LiScS2 (R-3m): theory against experiment

Lattice constant a: experiment: 3.687 Å (α-NaFeO2 type) | calculated: PBEsol 3.648 Å; PBE 3.692 Å
Lattice constant c: experiment: 18.318 Å (powder diffraction) | calculated: PBE 18.26 Å; PBEsol 17.99 Å